Simulation summary

[mBJ] Ba2SmInTe5 (space group Cmc21), on the r2SCAN+rVV10 structure (remark: 4f levels left out): calculated minimum direct band gap = 1.18 eV
[G0W0 from r2SCAN] NaSb (space group P2_1/c), r2SCAN+rVV10 optimized structure: calculated minimum direct band gap = 1.31 eV; vs measured: band gap 0.82 eV
[HSE] tetrapotassium hexaniobate (space group Pna2_1), with r2SCAN cell and atomic positions: calculated minimum direct band gap = 4.32 eV; vs measured: band gap 3.3 eV (approximate value)
[B3LYP] rhodochrosite (manganese(II) carbonate) (space group R-3c): calculated minimum direct band gap = 5.62 eV
[HSE] nickel orthotellurate (space group R3): calculated minimum direct band gap = 3.60 eV; vs measured: band gap 2.6 eV (single crystal, optical transmittance)
[AM05] BaAg2SnS4 (space group I222): calculated minimum direct band gap = 0.78 eV
[DD-r2SCANH] Ba2YGaTe5 (space group Cmc2_1), r2SCAN+rVV10 optimized structure: calculated minimum direct band gap = 1.32 eV; vs measured: band gap 1.08 eV (powder, diffuse reflectance)
[RPBE] dirhenium heptoxide (space group P2_12_12_1) (remark: it relaxed far from the starting structure): calculated minimum direct band gap = 2.94 eV
[HSE] defect chalcopyrite cadmium thiogallate, with r2SCAN cell and atomic positions: calculated minimum direct band gap = 3.30 eV; vs measured: smallest direct gap 3.25 eV (thiogallate, 300 K, forbidden transition, optical)
[GGA-PBEsol] monoclinic diboron trisulfide (space group P2_1/c): calculated minimum direct band gap = 2.24 eV
[B3LYP] antifluorite K2Se (space group Fm-3m), on the r2SCAN+rVV10 structure: calculated minimum direct band gap = 3.56 eV
[r2SCAN0] russellite BWO: calculated minimum direct band gap = 4.48 eV
[PBE0] caesium carbonate (space group P2_1/c): calculated minimum direct band gap = 5.52 eV
[r2SCAN+D3] thiospinel zinc thiochromite (remark: D3 may have made this false): calculated minimum direct band gap = 1.04 eV
[G0W0 from HSE06] Rb2In2(Te4O10)(TeO3)2 (space group P-1), with r2SCAN cell and atomic positions: calculated minimum direct band gap = 5.60 eV
[HSE06+D3] thenardite-type cadmium orthosilicate: calculated minimum direct band gap = 3.43 eV
[HSE06+D3] xenotime yttrium orthophosphate: calculated minimum direct band gap = 8.18 eV; vs measured: optical gap 8.55 eV (powder, 7 K, exciton peak in VUV luminescence excitation spectrum)
[G0W0 from r2SCAN, plus r2SCAN's shift by spin-orbit coupling] LiBaB9O15 (space group R-3c), with r2SCAN cell and atomic positions: calculated minimum direct band gap = 9.02 eV
[optB88-vdW] rock-salt lithium bromide: calculated minimum direct band gap = 5.03 eV; vs measured: band gap 7.6 eV (NaCl structure)
[optB86b-vdW] Rb(H2SeO3)(HSeO3) (space group P2_12_12_1): calculated minimum direct band gap = 4.05 eV; vs measured: optical gap 4.84 eV (single crystal, 293 K, optical absorption edge)
[r²SCAN] PbBiO2Cl (space group Cmcm): calculated minimum direct band gap = 2.57 eV; vs measured: optical gap 2.45 eV (at an unstated temperature, by diffuse reflectance, on a powder)
[DD-RSH-CAM with spin-orbit coupling] α-BaZn2As2, with r2SCAN cell and atomic positions: calculated minimum direct band gap = 0.69 eV
[r2SCAN0] orthorhombic LuFeO3: calculated minimum direct band gap = 5.21 eV; vs measured: optical gap 2.06 eV (orthorhombic perovskite, powder, UV-visible absorbance)
[r2SCAN+rVV10] Li(H2SeO3)(HSeO3) (space group Pc): calculated minimum direct band gap = 4.88 eV; vs measured: optical gap 4.9 eV (single crystal, 293 K, optical absorption edge)
[B3LYP] rhombohedral antimony tritelluride (space group R-3m), r2SCAN+rVV10 optimized structure (remark: it relaxed far from the starting structure): calculated minimum direct band gap = 0.80 eV
[HSE06 with spin-orbit coupling] trigonal cesium antimony chloride (space group P321), r2SCAN+rVV10 optimized structure: calculated minimum direct band gap = 2.80 eV; vs measured: Cs3Sb2Cl9 (orthorhombic beta phase, Pnma): optical gap 2.86 eV (UV-vis absorption)
[BLYP] normal spinel magnesium aluminum oxide: calculated minimum direct band gap = 5.25 eV
[G0W0 from HSE06] rock-salt BaTe (space group Fm-3m), on the r2SCAN+rVV10 structure: calculated minimum direct band gap = 3.59 eV
[BLYP] gahnite (zinc aluminate): calculated minimum direct band gap = 3.88 eV
[r2SCAN0] cadmium tetraphosphide (space group P2_1/c): calculated minimum direct band gap = 1.96 eV; vs measured: band gap 1.15 eV (monoclinic, polycrystal, thermal gap from electrical measurements, resistivity and Hall constant)
[BLYP] SbF3 (space group Ama2): calculated minimum direct band gap = 4.74 eV
[r2SCANh] hexagonal lanthanum(III) bromide: calculated minimum direct band gap = 4.56 eV; vs measured: band gap 5.9 eV